{"compound": "Sc3Hf2N4", "space_group": "R-3m", "system": "+0.5% uniaxial strain along [0001]", "method": "HSE06", "theoretical bandgap [eV]": 0.00}
{"compound": "C2H6Hg2O6Se2", "space_group": "C2/c, #15", "system": "P = 6 GPa", "method": "r2SCAN+D4", "direction-averaged hole mass mh (harmonic mean) [mₑ]": 1.716}
{"compound": "HgZn3S2Te2", "space_group": "R3m, #160", "method": "HSE06", "theoretical smallest valence-to-conduction band gap at the same k-point [eV]": 0.171}
{"compound": "copper dioxide", "space_group": "I41/amd, #141", "method": "LDA", "average volume per atom [Å3/atom]": 10.4, "expt.": "CuO2 (Fmmm): volume 18.93 Å³/atom (diffraction)"}
{"compound": "Mn3Sn2", "space_group": "Pnma, #62", "system": "+5.4% shear, axes [100] and [010]", "method": "r2SCAN", "magnetic moment per atom [μB/atom]": 2.13}
{"compound": "gray As", "space_group": "R-3m", "system": "+1.2% biaxial strain in the (0001) plane", "method": "rev-vdW-DF2", "lowest optical phonon frequency at Γ (imaginary shown as negative) [1/cm]": 158.6}
{"compound": "ScCu2GeP", "space_group": "I4mm", "system": "on the lattice of YCu2GeP", "method": "HSE06", "N(E) within ~0.2 eV of EF [states/eV per atom]": 0.425}
{"compound": "ZnSnS", "space_group": "P21/m, #11", "method": "optB86b-vdW", "theoretical bandgap [eV]": 0.00}
{"compound": "Gd3In3Si", "space_group": "Imm2", "method": "PET-OMat-S (machine-learned potential)", "lowest optical phonon frequency at Γ (imaginary shown as negative) [1/cm]": 39.75}
{"compound": "C7H7IO4", "space_group": "P-1, #2", "method": "rVV10", "average volume per atom [Å3/atom]": 11.3}
{"compound": "DyNbO4", "space_group": "C2/c", "method": "PET-OMat-S (machine-learned potential)", "bulk modulus [GPa]": 136}
{"compound": "Ca2Au4GaGe3", "space_group": "P-4m2", "method": "r2SCAN", "average volume per atom [Å3/atom]": 20.4}
{"compound": "C2H6Cl5SeTa", "space_group": "Cmc21", "system": "+1% biaxial strain in the (001) plane", "method": "HSE06+D3", "theoretical smallest valence-to-conduction band gap at the same k-point [eV]": 3.332, "direction-averaged hole mass mh (harmonic mean) [mₑ]": 5.380}
{"compound": "BeCaO2", "space_group": "I-42d, #122", "system": "+0.5% biaxial strain parallel to (001)", "method": "DD-PBE0", "E_onset (α = 10 μm⁻¹) [eV]": 8.346, "reflectance (589 nm) [%]": 7.388, "n at 589 nm": 1.746, "optical constant k at λ = 589 nm": 0.000, "n at 193 nm": 1.946, "optical constant k at λ = 193 nm": 0.000}
{"compound": "MgSc2Ir", "space_group": "P4/mmm, #123", "system": "-0.5% biaxial strain parallel to (110)", "method": "vdW-DF-C09", "N(E) within ~0.2 eV of EF [states/eV per atom]": 0.617, "average Fermi velocity [10⁵ m/s]": 3.871, "strain energy per atom [meV/atom]": 0.381, "mean in-plane stress σ∥ (positive = tensile) [GPa]": -0.553}
{"compound": "Cu6TiWSe8", "space_group": "F-43m", "method": "HSE06", "theoretical bandgap [eV]": 1.81}